[MACE-MPA-0 (machine-learned potential)] Fe2Co4InSi (R-3m), +3% biaxial strain in the (0001) plane: volume = 12.7 Å³/atom
[optB88-vdW] VWS4 (Cm): volume = 17.7 Å³/atom
[r2SCAN+D3(BJ)] Al3B5P8 (P3m1, trigonal): volume = 16.0 Å³/atom
[PBEsol] wurtzite InSb (P63mc, hexagonal): volume = 34.7 Å³/atom; vs lab value: InSb (F-43m): volume 33.85 Å³/atom (diffraction)
[PET-OMat-S (machine-learned potential)] NbSi5C6 (P3m1, trigonal): volume = 11.1 Å³/atom
[PET-OMat-S (machine-learned potential)] Ru3Te5Se (Cm): volume = 23.4 Å³/atom
[PBE+D3] fluorite-type BaF2, +0.8% [111] uniaxial strain: volume = 20.3 Å³/atom; vs lab value: unstrained BaF2 (Fm-3m): volume 19.86 Å³/atom (diffraction)
[SevenNet-0 (machine-learned potential)] YAlTaNbO8 (P2, monoclinic), +1% [010] uniaxial strain: volume = 12.0 Å³/atom
[RPBE] CdMg7 (P-6m2): volume = 23.0 Å³/atom
[MACE-MPA-0 (machine-learned potential)] titanium tantalum tungsten nitride TiTaWN3 (Pm, monoclinic): volume = 10.2 Å³/atom
[PBEsol] In2GaPAs2 (P3m1, trigonal), +2% [0001] uniaxial strain: volume = 25.7 Å³/atom
[PBEsol] Na2GeO3 (Cmc21), -1.5% biaxial strain in the (001) plane: volume = 13.8 Å³/atom; vs lab value: unstrained Na2GeO3 (Cmc21): volume 13.78 Å³/atom (diffraction)